ordered Mg₀.₂₅Zn₀.₅Cd₀.₂₅Te (space group Pm)
functional: revPBE0
computed VBM–CBM gap: 2.8 eV

CdZnHg2STe3 (space group Amm2), -2.4% biaxial strain in the (001) plane
functional: rev-vdW-DF2
lowest optical phonon frequency at Γ (imaginary shown as negative): -51.68 cm⁻¹

Ti₂Bi (space group I4/mmm), +1% equibiaxial strain in (100)
functional: TPSS
DOS within ~0.2 eV of EF: 1.215 states/eV per atom

Rb₂MgGeTe₄ (space group I4̄2m), -1.6% equibiaxial strain in (100)
functional: B3LYP
computed direct band gap: 2.110 eV

Cu₂SnS₃ (space group Imm2), -1% equibiaxial strain in (001)
functional: HISS
remark: doubtful
computed VBM–CBM gap: 1.2 eV

Rb₂PbF₂Cl₂ (space group I4/mmm)
functional: SevenNet-l3i5 (machine-learned potential)
average volume per atom: 29 Å³ per atom

Y₃Ag₃ZrTe₈ (space group R3̄m)
functional: PET-OMAD-S (machine-learned potential)
isotropic shear modulus μ (Hill approximation): 15.03 GPa
E_Hill: 40.75 GPa
C11: 76.68 GPa
C12: 27.07 GPa
C13: 37.84 GPa
C33: 64.57 GPa

CaGa2O4 (space group P21)
functional: DFT-PBEsol
remark: without LO-TO splitting
highest phonon wavenumber at q = 0 (without LO–TO splitting): 761 cm⁻¹

BiCrO₃ (space group R3c)
functional: DFT-r2SCAN
maximum local spin moment: 2.508 μB
experiment: BiCrO3 (C2/c): ordered moment = 2.55 μB (for Cr, by neutron diffraction)

SrAg₆F₈ (space group R3̄), uniaxially strained by -1.5% along [11̄00]
functional: DFT-PBEsol
strain energy: 0.149 meV per atom
uniaxial stress σ (positive in tension): -0.211 GPa

VGeO4 (space group I-4), -3% uniaxial strain along [001], other dimensions held
functional: DFT-r2SCAN
lowest optical phonon frequency at Γ (imaginary shown as negative): 137.5 cm⁻¹

SrAuZn₃ (space group I4mm)
functional: PET-OMAD-S (machine-learned potential)
isotropic shear modulus μ (Hill approximation): 17.41 GPa
E_Hill: 47.71 GPa
C11: 77.13 GPa
C12: 43.96 GPa
C13: 57.95 GPa
C33: 87.01 GPa

YCuIn₅ (space group P4/mmm)
functional: PET-OMAD-S (machine-learned potential)
C44: 15.31 GPa
Hill-averaged Poisson ratio: 0.367
polycrystalline longitudinal elastic wave velocity vl: 3.368 km/s
isotropic aggregate VS: 1.545 km/s
elastic Debye temperature θD: 183.7 K

ZnN2F2 (space group C2/m)
functional: PBEsol+D3
remark: doubtful: the cell isn't fully relaxed
harmonic mean of the directional hole effective masses: 3.640 m₀

Li₄HfPtO₆ (space group C2)
functional: DFT-PBEsol
computed VBM–CBM gap: 2.3 eV

La₂ZnSi (space group Pmc2₁)
functional: DFT-PBEsol
average volume per atom: 25 Å³ per atom

Ca₂Ta₂O₇ (space group Fd3̄m)
functional: DFT (LDA)
remark: doubtful: it includes the strain energy of another functional's geometry
enthalpy of formation: -3.4 eV per atom

CuSiAsSe (space group R3m)
functional: DFT-HSE06
enthalpy of formation: -0.3 eV per atom

HfS₂ (space group I4/m), fixed TiS₂ cell
functional: optB88-vdW
computed direct band gap: 0.785 eV

LuCuO2 (space group P63/mmc), on the lattice of YCuO2
functional: DFT-HSE06
computed VBM–CBM gap: 3.9 eV

ordered Hg₀.₂₅Cd₀.₂₅Zn₀.₅Te (space group P4̄m2)
functional: DFT-HSE06
computed VBM–CBM gap: 1.3 eV

VHf₂MoC₄ (space group Pmmm)
functional: DFT-r2SCAN
DOS within ~0.2 eV of EF: 0.421 states/eV per atom

ZrPtSSe₃ (space group P3m1), +1.5% equibiaxial strain in (0001)
functional: HISS+SOC
computed direct band gap: 1.387 eV

ScIn4N5 (space group I4/m)
functional: DFT-PBEsol
elastic Debye temperature θD: 524.5 K